DFT results

[Boltzmann equation in the hybrid HSE06] tetragonal MgZnO2 (P-4m2, No. 115), temperature: 300: Tr(κph)/3 at 300 K at the HSE06 level = 44.1 W/(m K), smallest eigenvalue of κ_lat (HSE06, phonon BTE, T = 300 K) = 35.15 W/(m K), ratio of largest to smallest principal lattice thermal conductivity at 300 K from the phonon Boltzmann equation at the HSE06 level = 1.38, avg. phonon linewidth/frequency (300 K, BTE, HSE06) = 0.82 %, relative coherence contribution to the lattice thermal conductivity at 300 K (BTE, HSE06) = 0.31 %
[r2SCAN's bands fitted to HSE06's (with spin-orbit coupling)] trigonal LuCuZnAs2 (P3m1, No. 156), temperature: 900, bands: hse06, carriers: electrons, doping: 19: HSE06+SOC band gap of the bands used = 0.46 eV
[DFT (LDA)] tetragonal NaPt2Si2 (I4/mmm, No. 139): total magnetic moment per atom = 0.00 μB per atom
[DFT-r2SCAN] triclinic AgAlSi2AsP3 (P1, No. 1), (023) surface plane (remark: may be polar): surface energy = 0.82 J/m^2
[DFT-r2SCAN] cubic TaCoSb (F-43m, No. 216): modulus of rigidity (G) = 73 GPa, Young's modulus (Y) = 192 GPa
[DFT-r2SCAN] rhombohedral Mg2MnTi3O8 (R-3m, No. 166): modulus of rigidity (G) = 66 GPa, Young's modulus (Y) = 174 GPa
[Meep, on r2SCAN+rVV10] Ti4GeN3 (P63/mmc): WGP extinction ratio at 193 nm = 26.0 dB, transmission of the wire grid at 193 nm = 29 %
[DD-r2SCANH with spin-orbit coupling] Ga2TeSe (R3m): calculated energy gap = 1.12 eV; vs experimental value: GaTe0.5Se0.5 (alloy, monoclinic, C2/m): band gap 1.8 eV (nanostructure, photoluminescence)
[DFT-HSE06] monoclinic Be2GeSiN4 (Pc, No. 7), temperature: 300: highest principal lattice thermal conductivity at 300 K from the Peierls–Boltzmann equation with the HSE06 hybrid functional = 83.09 W/(m K), average lattice thermal conductivity without isotope scattering at 300 K from the Boltzmann transport equation using HSE06 = 90.20 W/(m K), fraction of the scattering of heat-carrying phonons arising from four-phonon (4ph) processes in an HSE06 Boltzmann transport calculation at 300 K = 1.1 %, phonon mean-free-path at a normalised accumulated thermal conductivity of 0.5 at 300 K (Peierls–Boltzmann equation, HSE06) = 325.6 nm, lattice thermal conductivity along the a axis at 300 K from the Boltzmann transport equation with HSE06 = 81.57 W/(m K), κ_lat along the b axis at 300 K from the phonon Boltzmann equation in HSE06 = 78.65 W/(m K)
[HSE06 with independent particles] NaTaO3 (R-3c), wavelength: 193: HSE06 absorption coefficient at 193 nm = 59.29 per μm, HSE06 high-frequency dielectric constant in the independent-particle approximation = 4.04, Abbe value based on the HSE06 electronic structure = 25.8
[DFT-r2SCAN] hcp Ag (P63/mmc, No. 194), (20-21) surface plane: WF = 4.28 eV; vs experimental value: Ag (fcc (A1), Fm-3m): work function 4.5 eV
[r2SCANh] LaPSe3 (P21/m): static k value = 20.0